Calculated properties

SbAl3As4 in P-43m by PBEsol => lowest optical phonon frequency at Γ (imaginary shown as negative) 33.03 cm^-1
tetragonal perovskite PbTiO3 by LDA => calculated E_g (direct) 2.280 eV
hcp Hf in P63/mmc by PBE => bulk modulus B_0 109 GPa; vs measured: bulk modulus = 109 GPa
ordered CuBr0.25Cl0.75 in P-43m by PBE => longitudinal sound speed in the polycrystalline material 3.747 km/s, polycrystalline shear wave velocity 1.600 km/s, Debye temperature from elastic constants 195.7 K